Simulation summary

2H β-gallium monoselenide by HSE06+D3(BJ) (remark: without LO-TO splitting) => highest Γ-point phonon frequency 319 cm-1; vs observed: highest zone-centre phonon 306.4 cm⁻¹ (hexagonal layered (beta), single crystal, Raman scattering)
InGa2PSb2 in Cm by r²SCAN => atomic volume 27.9 A^3/atom
WP2 (tungsten diphosphide) in Cmc2_1, (001) biaxial strain, ε∥ = +2%, ε⊥ = 0 by WC => near-Fermi-level density of states (DOS, window half-width ≈ 0.2 eV) 0.200 states/eV per atom
YScIn2N4 in I-4m2 by MS0 => E_form -0.82 eV atom⁻¹
La6AlInC2 in Fm-3m by LDA (VWN) => near-Fermi-level density of states (DOS, window half-width ≈ 0.4 eV) 0.837 states/eV per atom
Ti3Co2Cu in P4/mmm, +3% (001) biaxial strain by PBEsol => net spin moment 0.00 μB per atom
GaAlS2Se in Cm, +2.4% [010] uniaxial strain by HSE06 => calculated smallest direct gap 3.066 eV
ThOsH6 in R-3m, under 4 GPa pressure by PBEsol+SOC (remark: without LO-TO splitting) => highest Γ-point phonon frequency 2062 cm-1
MgCN2 in R-3m, +2% uniaxial strain along [0001] by HSE06 => calculated smallest direct gap 6.013 eV
B2 PdCu in Pm-3m, -1% biaxial strain in the (111) plane by SCAN => near-Fermi-level density of states (DOS, window half-width ≈ 0.2 eV) 0.868 states/eV per atom, mean Fermi velocity ⟨vF⟩ 3.361 10⁵ m/s, strain-induced change in total energy 3.798 meV per atom, mean in-plane stress (negative in compression) -3.821 GPa
KVBrCl5 in Imm2 by PET-MAD-S 1.6 (machine-learned potential) => GH 9.16 GPa, aggregate Young's modulus Y (VRH) 21.61 GPa, largest normal-mode wavenumber at the simulation cell's Brillouin-zone center 349.8 cm-1, Poisson's ratio (Hill) 0.180, speed of sound (longitudinal, polycrystalline) 3.079 km/s, polycrystalline shear wave velocity 1.923 km/s
MgZnSeTe in R3m by BEEF-vdW => hole effective mass (harmonic mean over directions) 0.265 m0
GdScO3 (gadolinium scandium oxide) in Pnma, +1% [100] uniaxial strain by SevenNet-l3i5 (machine-learned potential) (remark: without LO-TO splitting) => highest Γ-point phonon frequency 628 cm-1; vs observed: unstrained GdScO3 (Pnma): highest zone-centre phonon 669 cm⁻¹ (single crystal, polarized Raman scattering at room temperature)
Al2BiSbTe4 in P2/m by LDA (remark: without LO-TO splitting) => highest Γ-point phonon frequency 242 cm-1
Ba2Cu2Cd2S5 in C2/m, +2% axial strain along [001] at fixed cross-section by PBEsol (remark: doubtful) => ε∞ (isotropic average) 7.242, directionally averaged long-wavelength refractive index 2.691
SrZrO3 (strontium zirconium trioxide) in R3c, in the CaZrO3 lattice by HSE06 => calculated electronic band gap 5.58 eV